Simulation summary

- cubic strontium titanium trioxide (#221), starting from the Pm-3m structure: PBE0 calculated band-gap energy 4.18 eV; vs experiment: band gap = 3.2 eV (powder, photoelectrochemical photocurrent spectrum)
- copper aluminium ditelluride, free-standing 2D crystal, uniaxially strained in-plane by +6%, normal to a shortest lattice vector, remaining dimensions unchanged: PW91 E_vac − E_CBM 4.21 eV
- RbKAs₂F₁₂ (#2), biaxially strained by -1.6% in the (001) plane: DFT-PBEsol largest As–ligand distance in the first coordination shell 1.754 Å, ε_zz (z normal to the (001) plane) 0.828 %
- cubic perovskite AgMgF3 (Pm-3m): DFT-PBEsol G_Hill 39.43 GPa, VRH Young's modulus 103.0 GPa, stiffness matrix element C11 160.7 GPa, stiffness matrix element C12 52.40 GPa, stiffness matrix element C44 31.82 GPa
- GaAlAsSb (#25), under uniaxial strain of -1.5% in the [100] direction: DFT-PBEsol average volume per atom 25.6 Å³ per atom
- CdMn₃Te₄ (cadmium manganese telluride) (#164): DFT-PBE average volume per atom 24.9 Å³ per atom
- WMoS2Se2 (P-6m2), +1% biaxial strain in the (0001) plane: PET-OMat-S+D3(BJ) (machine-learned potential) energy difference ΔE with respect to the unstrained lattice 2.821 meV per atom, ⟨σ_∥⟩ (tension positive) 2.393 GPa
- NbAl intermetallic (#187): PET-OMat-S (machine-learned potential) lowest zone-center optical phonon frequency (negative if imaginary) 203.2 cm⁻¹